MgAl₂SnO₆ (P3̄m1, #164) by PET-OMat-S+D3(BJ) (machine-learned potential) → V/N 11.6 Å^3/atom
Mn3PtPd2 (P4/mmm) by PBEsol (remark: not the ground state) → mass per unit volume 10.98 g/cm³, mean nearest-neighbor separation 2.669 angstrom, lattice parameter a 2.922 angstrom, lattice parameter c 10.14 angstrom, mean bond length between the Pt site and its 8 nearest neighbours 2.672 angstrom
TiCo₂CuAlGa (Amm2, #38) by mBEEF → DOS within ~0.4 eV of E_F 0.573 states/eV per atom
Pd9NiAg2 (P4/mmm), -3% biaxial strain in the (001) plane, other dimensions held by PBEsol → calculated bandgap energy 0.00 eV
BaIrSiO6 (P312), +6.75% shear strain between [0001] and [11-20] by r²SCAN → DOS within ~0.2 eV of E_F 0.191 states/eV per atom, spin polarization near E_F 63.68 %, largest on-site spin moment 1.517 μB, strain-induced change in total energy 6.896 meV atom⁻¹, τ_shear 2.198 GPa
Co₅PdGe₃ (Amm2, #38) by r²SCAN → DOS within ~0.2 eV of E_F 0.389 states/eV per atom, spin polarization near E_F -35.70 %, largest on-site spin moment 1.433 μB
NbW₃Mo (Fmm2, #42), pressure: 8 GPa by MS-PBEl → calculated bandgap energy 0.00 eV
D023 MnPd₃ (I4/mmm, #139), biaxially strained by -1% in the (100) plane by r²SCAN → calculated bandgap energy 0.00 eV
MgIn2AlSn2 (Ibam) by PET-OMat-S (machine-learned potential) → enthalpy of formation 0.00 eV per atom
Fe₄Pt₃Ag₂ (C2/m, #12) by PBEsol → mass per unit volume 13.56 g/cm³, mean nearest-neighbor separation 2.603 angstrom, lattice parameter a 8.511 angstrom, unit cell dimension b 3.862 angstrom, lattice parameter c 7.993 angstrom, β angle of the conventional unit cell 107.3 °
MgAu₂Ga (P6₃/mmc, #194), biaxially strained by +0.5% in the (112̄0) plane by PBEsol → V/N 18.1 Å^3/atom [observed: unstrained MgAu2Ga (P63/mmc): volume 17.91 Å³/atom (297 K, diffraction)]
PbVO₂H (P4/mmm, #123) by r²SCAN → V/N 11.7 Å^3/atom
NbV2Pb6 (C222) by r²SCAN → mass per unit volume 11.01 g/cm³, mean nearest-neighbor separation 3.023 angstrom, lattice parameter a 5.679 angstrom, unit cell dimension b 9.802 angstrom, lattice parameter c 7.792 angstrom, average first-shell bond length around the Pb site 3.334 angstrom
CaGeH₆ (R3̄, #148) by WC → enthalpy of formation -0.05 eV per atom
Hf₂CN₄ (P3̄m1, #164), biaxially strained by +3% in the (0001) plane by PET-OMat-S+D3(BJ) (machine-learned potential) → strain-induced change in total energy 21.71 meV atom⁻¹, direction-averaged in-plane stress σ_ip (positive for tension) 8.935 GPa
Ti₈AgPdZn₂ (I4/mmm, #139), ε_[001] = +0.5%, uniaxial by HSE06 → DOS within ~0.4 eV of E_F 0.432 states/eV per atom